First-principles data

## β-quartz silica, [0001] axis strained uniaxially by -0.75%
PW91 results
calculated lowest direct bandgap: 5.840 eV
experimental value: unstrained SiO2 (P42/mnm): optical gap 8.75 eV (single crystal, 290 K, optical absorption threshold)